compound	space group	functional	shear modulus [GPa]	E [GPa]	expt.
Bi6Cu5O12	P-1	r2SCAN+U+rVV10	24	63	-
GeLi3Se3	R-3	r2SCAN+rVV10	10	27	-
As3CsSi21	Pm	DFT (r2SCAN)	24	61	-
HfS6Sn2	P-31m	r2SCAN+rVV10	20	51	-
Al2As3BeCuGeS2	C222	DFT (r2SCAN)	46	115	-
CdCuNaSe4Si	I-4	r2SCAN+rVV10	14	38	-
GaSi23	Pm-3n	DFT (r2SCAN)	50	126	-
MoN4Ti3	I-43m	DFT (r2SCAN)	172	433	-
Co2Ga3Li2	I4/mmm	DFT (PBEsol)	46	108	-
cinnabar-type HgSe	-	r2SCAN+rVV10	14	36	HgSe (F-43m): shear modulus 14.8 GPa (isotropic average of measured elastic constants)
Ba3Ca2N6Si2	C2/c	DFT (r2SCAN)	36	93	-
Fr2O2Zn	I4/mmm	r2SCAN+rVV10	9	24	-
C3Hf2Ta2	C2/m	DFT (PBEsol)	155	380	-
La7O16	Cm	DFT (r2SCAN)	37	99	-
AlGaGeTi	P4/nmm	DFT-LDA	77	190	-
Bi2NaTa4Zr2	I4/mmm	DFT (r2SCAN)	29	76	-